We ran r2SCAN+rVV10 on Ag₂HgGeSe₂S₂ (001) (space group C2, no. 5) and found that its γ_surf is 0.42 J/m².
We ran DFT-r2SCAN on YCoGe (space group Pnma, no. 62) and found that its net magnetic moment μ is 0.00 μB/atom.
When Pt₂Ga₂Al (space group P3̄m1, no. 164) (pair: Al Ga) is calculated with a learned potential, in random cells that it relaxed and DFT didn't, the MLIP ordering energy (MLIP-relaxed cells, no DFT relaxation) is 4 meV/atom.
When Ag₂HgSnSe₃S (space group P1, no. 1) is calculated with DFT-HSE06, the theoretical electronic band gap is 0.96 eV.
We ran DFT-r2SCAN on the (011) surface of Pd4PbSb3 (space group Imm2) and found that its γ_surf is 0.79 J/m².
When Zr3S (space group P42/n) is calculated with DFT-r2SCAN, the crystallographic density Dx is 6.58 g cm⁻³, the energy above the lowest-energy combination of other phases is 36 meV/atom, the cohesive energy Ec is 5.91 eV/atom and the density of states at the Fermi energy is 0.63 per eV per atom.
When LaRh₂Al₃ (space group P6/mmm, no. 191) is calculated with DFT-r2SCAN, the modulus of rigidity (G) is 55 GPa and the Young's modulus of elasticity is 144 GPa.
When the (101) surface of L10 CoPt (space group P4/mmm) is calculated with RPBE, the E_ads(H) from RPBE is -0.27 eV, the E_ads(S) from RPBE is -1.366 eV and the hydrogen adsorption energy minus sulfur adsorption energy calculated with the RPBE functional is 1.09 eV.
When B2 RuGa (space group Pm-3m) is calculated with DFT-r2SCAN, the crystallographic density Dx is 10.52 g cm⁻³, the energy above the lowest-energy combination of other phases is 7 meV/atom, the cohesive energy Ec is 4.88 eV/atom and the density of states at the Fermi energy is 0.88 per eV per atom.
We ran DFT-HSE06 on MgZnSnO₄ (space group Imma, no. 74) and found that its formation energy is -1.98 eV/atom.
We ran DFT-r2SCAN on Y₃Co₄ (space group Immm, no. 71) and found that its atomic volume is 19.3 Å³/atom.
When FeGaO3 (space group R-3) is calculated with DFT-HSE06, the theoretical electronic band gap is 3.43 eV. Experimentally, FeGaO3 (orthorhombic Pna21) has a band gap of 2.2 eV (powder, 300 K, UV-vis diffuse reflectance).
We ran r2SCAN+rVV10 on Te17Se12 (space group P1) and found that its crystallographic density Dx is 5.14 g cm⁻³, its energy above the lowest-energy combination of other phases is 124 meV/atom and its cohesive energy Ec is 2.48 eV/atom.
When the (102) surface of InSn2Bi (space group Pmmn) is calculated with r2SCAN+rVV10, the vacuum work function is 4.12 eV.
When BaNi₂In₉ (space group P6/mmm, no. 191) is calculated with r2SCAN+rVV10, the crystallographic density Dx is 7.55 g cm⁻³, the energy above the lowest-energy combination of other phases is 47 meV/atom, the cohesive energy Ec is 3.26 eV/atom and the density of states at the Fermi energy is 0.41 per eV per atom.
We ran DFT-r2SCAN on a neutral copper vacancy in copper zinc silicon sulfide (space group Pc, no. 7) and found that its change in total cell magnetization due to one vacancy is 0.00 μ_B.
We ran r2SCAN+rVV10 on orthorhombic germanium disulfide and found that its theoretical electronic band gap is 2.72 eV. In experiments on GeS2 (phase not stated), the band gap is 3.4 eV.
We ran G0W0 with spin-orbit coupling on Ag2HgSiTe3Se (space group Cm) and found that its theoretical electronic band gap is 0.91 eV.
We ran DFT-r2SCAN on Ni₃PtSb₈ (space group P2/m, no. 10) and found that its atomic volume is 21.9 Å³/atom.
When Co₂FeGa (111) (space group Fm3̄m, no. 225) is calculated with DFT-r2SCAN, the γ_surf is 2.56 J/m².
When Pt₁₁ZrS₂₄ (space group R3̄, no. 148) is calculated with rev-vdW-DF2, the formation energy is -0.49 eV/atom.
We ran DFT-HSE06 on In2SnO5 (space group Pnma) and found that its formation energy is -1.57 eV/atom.
When Ag2ZnSiSe4 (space group Pmn21) is calculated with DFT-HSE06, the theoretical smallest valence-to-conduction band separation at the same k-point is 1.58 eV, the theoretical Eg (with SOC) is 1.54 eV, the crystallographic density Dx is 5.31 g cm⁻³ and the energy above the lowest-energy combination of other phases is 10 meV/atom.
When YCuGa (101) (space group Pnma, no. 62) is calculated with RPBE, the adsorption energy of CO calculated with the RPBE functional is -1.18 eV.
When Ga₂TeS₂ (100) (space group Cc, no. 9) is calculated with r2SCAN+rVV10 (remark: may be polar), the γ_surf is 0.46 J/m².
When FeCo₃B₄ (space group Pm, no. 6) is calculated with DFT-r2SCAN, the formation energy is -0.26 eV/atom.
We ran r2SCAN+rVV10 on Fe4AlGe (space group C2/m) and found that its elongation of the equilibrium crystal habit is 1.12, its Wulff shape flatness is 1.04, its area-averaged γ of the equilibrium crystal shape (ECS) is 2.008 J/m², its formation energy E_f of 5 nm NPs is 0.079 eV/atom and its sphericity of the equilibrium crystal shape is 0.94.
When ThCr2Si2-type SrCo2Si2 (space group I4/mmm) is calculated with DFT-r2SCAN, the formation energy is -0.46 eV/atom.
We ran r2SCAN+rVV10 on AgSb₂Te₃Cl (space group P2₁/m, no. 11) and found that its formation energy is -0.28 eV/atom.
When a selenium interstitial defect in Ta₂NbC₂ (space group C2/c, no. 15) is calculated with DFT-r2SCAN, the binding energy of an extra selenium atom to the host lattice is -2.22 eV, the relaxation volume Ω_rel of an interstitial selenium atom is 18.8 Å^3 and the Se-induced change in net cell magnetic moment (one atom added) is 0.00 μ_B.
We ran DFT-r2SCAN on Ti3TaN2 (space group Cmcm) and found that its net magnetic moment μ is 0.00 μB/atom.
We ran r2SCAN+rVV10 on Zr₂CuSi₂ (001) (space group C2/m, no. 12) and found that its γ_surf is 2.15 J/m².